DFT results

- Cd$_6$Te$_5$Se (P31m), (10-10) slab, 13.9 Å thick film: DFT-PBE calculated min. direct gap 1.207 eV
- Sb2STe2 (R3m), sheet, 1 layer: DFT (LDA) calculated min. direct gap 0.852 eV
- GaAl$_3$As$_4$ (Cm), (010) slab, 9.9 Å thick film: DFT-PBE calculated min. direct gap 1.726 eV [experiment: bulk Ga0.25Al0.75As (alloy, F-43m): smallest direct gap = 2.42 eV (300 K, Schottky barrier photoresponse)]
- rock-salt NaBr (Fm-3m), (001) slab, 11.8 Å thick film: DFT-PBEsol calculated min. direct gap 4.202 eV [experiment: bulk NaBr (Fm-3m): band gap = 7.4 eV]
- CsCl-type CsI (Pm-3m), (110) slab, 12.7 Å thick film: hybrid DFT (HSE06) calculated min. direct gap 4.418 eV [experiment: bulk CsI (CsCl type, Pm-3m): band gap = 6.1 eV (mostly low-temperature values)]
- CdTe: PBE0@PBE calculated min. direct gap 2.181 eV [experiment: band gap = 1.45 eV (298 K)]
- GeSc$_2$SeTe$_3$ (Imm2): hybrid DFT (HSE06) calculated min. direct gap 1.029 eV
- CaMgTe2 (P3m1), (11-20) surface, 4.7 Å film: DFT-PBEsol calculated min. direct gap 2.719 eV
- BaS2 (C2/c), (010) surface, 4.8 Å film: HSE06@PBE calculated min. direct gap 3.117 eV
- Ga$_2$AlN$_3$ (P3m1), (11-20) slab, 6.3 Å thick film: DFT-PBEsol calculated min. direct gap 1.982 eV [experiment: Ga2AlN3 (alloy, P63mc): band gap = 4.09 eV (film, photoluminescence peak)]
- HfSSe (Cm), sheet, 2 layers: DFT (LDA) calculated min. direct gap 0.658 eV
- In2ScAlN4 (Cm), (010) surface, 3.4 Å film: HSEsol calculated min. direct gap 2.650 eV
- hexagonal GaTe (P6$_3$/mmc), freestanding sheet, 3 monolayers: PBE+D3(BJ) calculated min. direct gap 1.083 eV [experiment: GaTe (P63/mmc): smallest direct gap = 1.45 eV (film, optical transmission)]
- In$_3$GaSe$_4$ (Pm), freestanding sheet, 1-layer slab: PBE+D3(BJ) calculated min. direct gap 1.686 eV
- GaS (R-3m), freestanding sheet, 2 monolayers: HSE06@PBE calculated min. direct gap 3.054 eV [experiment: GaS (3-layer polytype, R-3m): band gap = 2.55 eV (film, room-temperature photoluminescence)]
- Al$_3$P$_2$As (Imm2): WC calculated min. direct gap 1.472 eV
- diamond cubic Si (Fd-3m), (111) surface, 9.4 Å film, hydrogen-capped: DFT-PBEsol calculated min. direct gap 1.761 eV [experiment: bulk Si (Fd-3m): smallest direct gap = 3.37 eV (298 K)]
- WSeTe (Pnnm): HSE06@PBE calculated min. direct gap 1.322 eV
- PbSnO2 (P4/nmm), sheet, 2 layers: DFT (LDA) calculated min. direct gap 1.769 eV
- InBP$_2$ (R3m), (11-20) slab, 3.6 Å thick film: DFT-PBEsol calculated min. direct gap 1.200 eV
- rutile GeO2 (P42/mnm), (100) surface, 4.5 Å film: hybrid DFT (HSE06) calculated min. direct gap 4.304 eV [experiment: bulk GeO2 (rutile, P42/mnm): band gap = 4.6 eV]
- Cs2SnI6 (Fm-3m): PBE0@PBE calculated min. direct gap 1.698 eV
- PbBr$_2$ (Cmce), freestanding sheet, 4 monolayers: rev-vdW-DF2 calculated min. direct gap 2.543 eV [experiment: bulk PbBr2 (Pnma): band gap = 4.23 eV (from exciton spectrum)]
- hafnon (HfSiO$_4$): DFT-PBEsol calculated min. direct gap 5.762 eV